DFT results

Ti4MoC5 in #166 | r2SCAN meta-GGA | density: 5.68 g/cm³ | energy above competing phases: 48 meV/atom | cohesive energy: 7.04 eV/atom | states at Fermi level: 0.21 per eV per atom
Ba3(P2S6)S in #173 | DD-r²SCANH with spin-orbit coupling | excess of the least direct gap over the band gap by DD-r2SCANH: 0.02 eV
YAlO3 in P63cm | r2SCAN meta-GGA (remark: without LO-TO splitting) | highest zone-center phonon: 859 cm-1
Y7Pd2Au in #36, H_i defect | r2SCAN meta-GGA | binding energy of one added H atom: 1.03 eV | volume that one added H atom takes up: 1.5 Å³ | change of the cell's net moment with one H atom added: -1.05 μB
Pd4Sb (0001) in #166 | the study of adsorption in HSE06 (starting from r²SCAN's structures) | adsorption energy of H by HSE06: -0.54 eV | adsorption energy of S by HSE06: -0.19 eV | adsorption energy of H less that of S by HSE06: -0.35 eV
W6PoSe5S6 in #12 | r²SCAN+D4 | magnetic moment: 0.00 μB/atom
Mn13Ge2I24 (0001) in #147 | r2SCAN meta-GGA | surface energy: 0.02 J/m2
Mg3NiTi4N8 in #166 | r2SCAN meta-GGA | volume: 9.6 Å³/atom
BaV4C4 in #63 | r2SCAN meta-GGA | formation energy: -0.43 eV/atom
Bi3O4Cl in I23 | r2SCAN meta-GGA | volume: 19.0 Å³/atom [experimental value: Bi3O4Cl (C2/c): volume = 18.66 Å³/atom (293 K, diffraction)]
Cs2CrO4 in #62 | HSE06 hybrid DFT | theoretical least direct gap: 4.68 eV
Tl2MgRh3O8 in #194 | r2SCAN meta-GGA | volume: 14.1 Å³/atom
low-temperature V3O5 | r²SCAN+U | volume: 10.3 Å³/atom [experimental value: volume = 10.24 Å³/atom (diffraction)]
Nowotny–Juza LiZnN | the RPA on formation and cohesion (on r²SCAN's orbitals) | formation energy by the RPA: -0.39 eV per atom | cohesive energy by the RPA: 2.83 eV per atom [experimental value: formation enthalpy = -137 kJ/mol, or -0.475 eV/atom (powder, high-temperature oxide melt drop solution calorimetry)]
KSr4GaAs2Te3 in #84, v_Te× defect | r²SCAN+rVV10 | change of the net moment by a vacancy: 0.49 μB
Ca3PbO4 in #139 | HSE06 hybrid DFT | formation energy: -2.41 eV/atom